Simulation summary

SG4 gives YAuNi (Imma) (in the YPtNi lattice) a near-Fermi-level density of states (DOS, window half-width ≈ 0.2 eV) of 0.584 states/eV per atom.

HSE predicts that ZrSnC₂ (P3m1) has a theoretical E_gap of 2.26 eV.

HSE predicts that Sr2Fe2OS2Cl2 (I4/mmm) (+1% uniaxial strain along [001]) has a maximum local spin moment of 3.570 μB, an E(ε) − E(0) of 0.489 meV per atom and a σ (uniaxial, tension positive) of 0.795 GPa.

r²SCAN gives WRu₂Ni (P4/mmm) a V/N of 13.3 Å3/atom.

WC predicts that TaV₂C₃ (P-6m2) (remark: doubtful: it includes the strain energy of another functional's geometry) has a formation enthalpy of -0.19 eV atom⁻¹.

SevenNet-l3i5 (machine-learned potential) predicts that BaPdAs₂ (Cmcm) has a V/N of 24.1 Å3/atom.

r²SCAN gives Na₃La₂AcTe₆ (C2/m) a mh* (harmonic average over directions) of 0.921 m₀, a Γ-point frequency of the computational cell's topmost phonon branch of 151.1 1/cm and a mixing energy relative to NaAcTe₂ and NaLaTe₂ in the R-3m structure of 1.817 meV per atom.

MVS gives Sc₂TiNbGe₂ (P-4m2) a near-Fermi-level density of states (DOS, window half-width ≈ 0.2 eV) of 0.702 states/eV per atom.

r²SCAN gives Zr4Nb3 (I4/mmm) (on the lattice of Ta4Nb3) a near-Fermi-level density of states (DOS, window half-width ≈ 0.2 eV) of 1.590 states/eV per atom.

GGA-PBEsol gives Ca3ZnAl3Ga2 (P-62m) a near-Fermi-level density of states (DOS, window half-width ≈ 0.2 eV) of 0.392 states/eV per atom, a shear modulus (VRH average) of 39.81 GPa, a VRH-averaged elastic modulus E of 96.53 GPa, a C11 of 98.36 GPa, a C12 of 22.91 GPa and a C13 of 43.75 GPa.

r²SCAN predicts that BaMgAsBr (P4/nmm) has a V/N of 29.5 Å3/atom.

PET-OMat-S+D3(BJ) (machine-learned potential) predicts that PbMg₄Se₅ (Imm2) has a V/N of 28.1 Å3/atom.

HISS predicts that ordered Zr₀.₅Ti₀.₅Si (Amm2) has a theoretical E_gap of 0.00 eV.

SCAN gives wurtzite AlAs (P63mc) an energy relative to zinc blende of 7.96 meV per atom.

SG4 gives GaAlS2Se (Cm) (+1% biaxial strain in the (100) plane, other dimensions held) an E(ε) − E(0) of 1.016 meV per atom and a ⟨σ∥⟩ (tension positive) of 0.847 GPa.

SevenNet-0 (machine-learned potential) gives VZn₃ (P6₃/mmc) a Debye temperature ΘD from the average sound velocity of 241.4 K.

HSE06+D3 gives AgNCO (P21/m) a V/N of 16.0 Å3/atom. Experiment gives it a volume of 14.89 Å³/atom (diffraction).

GGA-PBEsol predicts that SrInN (P4/nmm) has a V/N of 20.3 Å3/atom.

GGA-PBEsol predicts that Y₂AuCuGe₂ (P3m1) (remark: doubtful) has a ρab (phonon-limited, 300 K) of 44.46 μΩ cm, a phonon-limited resistivity along the c axis at 300 K of 137.6 μΩ cm, a λe-ph of 0.135 and an electron mean free path λ (300 K) of 22.36 nm.

HSE gives CdRh₂In (Fm-3m) a V/N of 16.2 Å3/atom.

GGA-PBEsol gives MgHg₂TeSSe (P2₁) an average electron effective mass of 0.05 m₀.

r²SCAN gives hexagonal CdS (-2.25% [1-100] uniaxial strain) a lowest optical-branch frequency at the BZ center (negative for an imaginary mode) of 40.78 1/cm.

r²SCAN predicts that ordered YHf₀.₂₅Zr₀.₇₅Sb (C2/m) has a ρ_calc of 7.081 g/cm^3, a ⟨dNN⟩ of 3.062 Å, a unit-cell edge length a of 6.044 Å, a b-axis length of 16.63 Å, a unit-cell edge length c of 6.043 Å and a conventional unit cell angle β of 90.17 degrees.

MACE-MPA-0 (machine-learned potential) predicts that In₅Ge (Cmmm) (remark: doubtful: it relaxed to a cell whose proportions differ from the given one's by over 8%) has a formation enthalpy of 0.07 eV atom⁻¹.

PET-OMat-S (machine-learned potential) gives LiYAuIn (F-43m) (remark: without LO-TO splitting) a highest Γ-point phonon frequency of 305 1/cm.

TPSSh gives Ba₂BiNbO₆ (C2/m) a theoretical smallest valence-to-conduction band gap at the same k-point of 2.888 eV. In experiments on Ba2BiNbO6 (double perovskite, R-3), the smallest direct gap is 3.24 eV (film, UV-vis transmission and reflection).

r²SCAN gives ordered BaSn₀.₅Ge₀.₅O₃ (P2₁) a static k value of 11.0.

HISS predicts that LaIn2Al2 (I4/mmm) has a near-Fermi-level density of states (DOS, window half-width ≈ 0.2 eV) of 0.466 states/eV per atom.

RS-DDH predicts that Cu₂MgSiS₄ (I-42m) (in the Cu₂CdSiS₄ lattice) has a theoretical E_gap of 2.82 eV. Measurements on unstrained Cu2MgSiS4 (orthorhombic, Pmn21) find a band gap of 3.2 eV.

r²SCAN gives LiAgCl₂ (P-4m2) a mh* (harmonic average over directions) of 1.908 m₀.

HSE predicts that Ba₂CuO₃ (Immm) has a V/N of 17.0 Å3/atom.

DD-RSH-CAM predicts that Ca₂BeN₂ (I4/mmm) has a theoretical E_gap of 2.52 eV.